- WMo3 (P2/m): BLYP N(E) within ~0.2 eV of E$_F$ 0.626 states/eV per atom
- GaAlBN3 (P3m1): PET-OMat-S (machine-learned potential) volume per atom 9.5 A^3/atom
- tetragonal Sr$_2$HfZrO$_6$ (I4/m, no. 87): vdW-DF enthalpy of formation -3.65 eV atom⁻¹
- SrSbSe2F (P4/nmm), -1.2% biaxial strain in the (001) plane: PBE+D3(BJ) a-axis length 4.027 Å, c lattice constant 14.42 Å, density 5.487 g/cc, mean distance to the closest neighbouring atom 2.589 Å, shortest Sb–neighbor distance in the first coordination shell 2.550 Å, d$_{max}$ from Sb to its first coordination shell 2.550 Å [lab value: unstrained SrSbSe2F (P4/nmm): a = 4.193, c = 14.214 Å (powder diffraction)]
- RbKSn2O3 (R-3m), -1% biaxial strain in the (0001) plane: DFT-PBEsol (remark: without LO-TO splitting) highest-frequency Γ mode without LO–TO splitting 695 cm-1
- monoclinic Al$_3$B$_3$N$_5$Sb (Cm, no. 8): DFT-PBEsol N(E) within ~0.4 eV of E$_F$ 0.122 states/eV per atom
- GeS, sheet: DFT-PBEsol hole effective mass (harmonic mean over directions) 0.178 m₀
- rhombohedral Mg$_2$TiSnO$_6$ (R3, no. 146): MACE-MPA-0 (machine-learned potential) C44 65.99 GPa, ν$_{VRH}$ 0.289, polycrystalline longitudinal sound velocity 7.420 km/s, transverse sound velocity v$_t$ of the polycrystalline aggregate 4.042 km/s, Debye temperature Θ$_D$ from the average sound velocity 599.8 K
- rock salt niobium carbide: DFT-PBEsol N(E) within ~0.2 eV of E$_F$ 0.360 states/eV per atom, mean magnitude of the group velocity on the Fermi surface 8.177 10⁵ m/s, Voigt–Reuss–Hill shear modulus 215.0 GPa, Hill-averaged Young's modulus 527.5 GPa, C11 717.5 GPa, C12 123.9 GPa [lab value: shear modulus 167 GPa (average shear modulus), Young's modulus 580 GPa, C11 620 GPa (rock salt, single crystal), C12 200 GPa (rock salt, single crystal)]
- Fe3GaO6 (R3): MACE-MPA-0 (machine-learned potential) frequency of the lowest Γ-point optical mode (negative values denote imaginary frequencies) 136.8 cm-1
- InAlN2 (P3m1): DFT (LDA) volume per atom 12.6 A^3/atom
- wurtzite GaP (P63mc), on the lattice of AlP: DFT-PBEsol incompressibility 79 GPa [lab value: unstrained GaP (F-43m): bulk modulus 89.3 GPa]
- monoclinic Zr$_3$Nb$_3$CN$_5$ (Cm, no. 8): DFT-r2SCAN (remark: doubtful: it includes the strain energy of another functional's geometry) enthalpy of formation -1.39 eV atom⁻¹
- cubic perovskite lanthanum aluminate, +2.25% [110]/[001] shear strain: DFT-PBE E(ε) − E(0) 2.643 meV/atom, shearing stress (τ) 3.379 GPa
- Cu2NiI6O18 (P-1): PBE+U enthalpy of formation -0.83 eV atom⁻¹
- triclinic Al$_5$InWO$_{12}$ (P1, no. 1), (001) in-plane biaxial strain of -0.5%: DFT-PBEsol average electron effective mass 2.79 m₀
- orthorhombic MnNF (Pmn2$_1$, no. 31), uniaxial strain ε = +2% along [001]: DFT-PBEsol volume per atom 10.6 A^3/atom
- ZnSnN2 (R3m), +0.75% biaxial strain in the (11-20) plane: DFT-PBE c lattice constant 16.75 Å, density 6.193 g/cc, mean distance to the closest neighbouring atom 2.071 Å, shortest N–neighbor distance in the first coordination shell 2.042 Å, d$_{max}$ from N to its first coordination shell 2.152 Å, strain component in the direction normal to (11$\bar{2}$0) -0.496 %
- hexagonal diamond Si (P63/mmc), +1% uniaxial strain along [1-100], other dimensions held: modified Tersoff (force field) (remark: without LO-TO splitting) highest-frequency Γ mode without LO–TO splitting 615 cm-1 [lab value: unstrained Si (4-layer polytype, P63/mmc): highest zone-centre phonon 516 cm⁻¹ (powder, Raman at room temperature)]
- tetragonal W$_4$VN$_5$ (I4/m, no. 87), at 4.5 GPa: DFT-r2SCAN (remark: doubtful) magnetization M 0.24 μ_B/atom
- rhombohedral GaBAsSb (R3m, no. 160): DFT (LDA) (remark: doubtful) N(E) within ~0.2 eV of E$_F$ 0.327 states/eV per atom
- trigonal InGa$_2$Al$_3$N$_6$ (P3m1, no. 156), (10$\bar{1}$0) in-plane biaxial strain of -1.6%: DFT-PBE volume per atom 11.6 A^3/atom
- tetragonal Pb$_2$ZnS$_2$Te (I4mm, no. 107), at 1.5 GPa: DFT (LDA) volume per atom 26.2 A^3/atom
- cubic TiSi$_2$ (titanium disilicide) (Fm$\bar{3}$m, no. 225): DFT-PBE frequency of the lowest Γ-point optical mode (negative values denote imaginary frequencies) 183.2 cm-1